DFT results

zinc metastannate (ZnSnO3) (space group C2/m)
functional: PBEsol
lattice constant a: 12.87 Å
b: 3.240 Å
c-axis length: 6.065 Å
β (conventional cell): 104.0 °

Bi2FeAlO6 (space group R3)
functional: PBE
lattice constant a: 5.540 Å
c-axis length: 13.85 Å

In2O3 (space group Pbca), Zn substituting for In (site 1 of 2), 1 in 16
functional: PBE
lattice constant a: 5.566 Å
b: 5.753 Å
c-axis length: 16.10 Å
mean distance between the dopant and its 6 nearest neighbours: 2.147 Å
volume change per atom: -1.016 %

Ga3AlN2P2 (space group Cm)
functional: r2SCAN
lattice constant a: 11.60 Å
b: 3.517 Å
c-axis length: 6.102 Å

YSc2N3 (space group P2/m), O_N (site 4 of 4), 1-in-12 replacement
functional: r2SCAN
lattice constant a: 5.679 Å
b: 3.289 Å
c-axis length: 8.045 Å
mean distance between the dopant and its 6 nearest neighbours: 2.356 Å
volume change per atom: -0.444 %

orthorhombic CsPbBr3 (space group Pnma)
functional: PBEsol
lattice constant a: 9.690 Å
b: 4.545 Å
c-axis length: 16.67 Å
crystallographic density D_x: 5.245 g cm⁻³
average distance from each atom to its closest neighbor: 3.085 Å
mean nearest-neighbour distance of Br: 2.979 Å
expt.: a = 8.261 Å (powder XRD, on the paper's own axes), density 4.87 g/cm³ (orthorhombic, 300 K)

Si7C (space group R3)
functional: r2SCAN
lattice constant a: 8.828 Å
c-axis length: 5.642 Å

Cu3Sn (space group P6_3/mmc)
functional: PBE
lattice constant a: 5.597 Å
c-axis length: 4.301 Å
crystallographic density D_x: 8.804 g cm⁻³
average distance from each atom to its closest neighbor: 2.645 Å
separation of the closest pair of atoms: 2.608 Å
expt.: Cu3Sn (phase not stated): density 8.9 g/cm³ (298 K)

orthorhombic barium iodide (space group Pnma)
functional: PBE
lattice constant a: 8.969 Å
b: 5.427 Å
c-axis length: 10.84 Å
expt.: a = 8.922, b = 5.304, c = 10.695 Å (quoted from Brackett et al., on the paper's own axes)

manganese aluminum boride MAB phase (space group Cmmm), Pb_Al, 20% Pb doping
functional: PBEsol
lattice constant a: 2.856 Å
b: 11.57 Å
c-axis length: 2.815 Å
mean distance between the dopant and its 2 nearest neighbours: 2.507 Å
volume change per atom: 5.358 %

CdZn3S2Se2 (space group P3m1)
functional: PBEsol
lattice constant a: 3.942 Å
c-axis length: 13.13 Å

Pt3Ge (space group C2/m)
functional: PBEsol
lattice constant a: 7.828 Å
b: 7.819 Å
c-axis length: 5.482 Å
crystallographic density D_x: 18.11 g cm⁻³
average distance from each atom to its closest neighbor: 2.498 Å
β (conventional cell): 134.0 °

Ge3Si3N8 (space group R3)
functional: r2SCAN
lattice constant a: 9.365 Å
c-axis length: 5.750 Å

KRbSn2O3 (space group R-3m)
functional: LDA
lattice constant a: 5.948 Å
c-axis length: 14.27 Å

Hf2CN (space group R-3m)
functional: PBEsol
lattice constant a: 3.223 Å
c-axis length: 15.79 Å

LuVS4 (space group I4_1/amd), Hf_V, 1-in-6 replacement
functional: PBEsol
lattice constant a: 8.737 Å
c-axis length: 7.192 Å
mean distance between the dopant and its 4 nearest neighbours: 2.315 Å
volume change per atom: 2.190 %

Na4AgCl5 (space group Immm)
functional: PBE
lattice constant a: 4.021 Å
b: 5.660 Å
c-axis length: 19.97 Å
crystallographic density D_x: 2.756 g cm⁻³
average distance from each atom to its closest neighbor: 2.821 Å
separation of the closest pair of atoms: 2.816 Å

Li3Ga2 (space group R-3m), Cu substituting for Ga, 1 in 14
functional: PBEsol
lattice constant a: 4.340 Å
c-axis length: 13.70 Å
mean distance between the dopant and its 14 nearest neighbours: 2.825 Å
volume change per atom: -0.648 %

Sn2S3Se (space group P3m1)
functional: PBE+D3(BJ)
lattice constant a: 3.710 Å
c-axis length: 11.77 Å

In2Ga3P3As2 (space group Cm)
functional: PBE
lattice constant a: 13.55 Å
b: 4.087 Å
c-axis length: 9.990 Å

TiNbRu4Al2 (space group R-3m)
functional: PBEsol
lattice constant a: 4.297 Å
c-axis length: 21.04 Å
crystallographic density D_x: 8.869 g cm⁻³
average distance from each atom to its closest neighbor: 2.611 Å
separation of the closest pair of atoms: 2.595 Å

CSi2 (space group C2/m)
functional: PBE
lattice constant a: 11.28 Å
b: 3.232 Å
c-axis length: 4.891 Å
β (conventional cell): 115.7 °

Hf2ZrTiN4 (space group I4/mmm), O_N (next to 2 Hf, 2 Ti and 2 Zr), 1-in-16 replacement
functional: PBEsol
lattice constant a: 4.459 Å
c-axis length: 8.885 Å
mean distance between the dopant and its 6 nearest neighbours: 2.323 Å
volume change per atom: 0.208 %

HgMgSe2 (space group P3m1), Au_Mg, 1-in-9 replacement
functional: r2SCAN
lattice constant a: 4.295 Å
c-axis length: 6.978 Å
mean distance between the dopant and its 4 nearest neighbours: 2.600 Å
volume change per atom: -0.169 %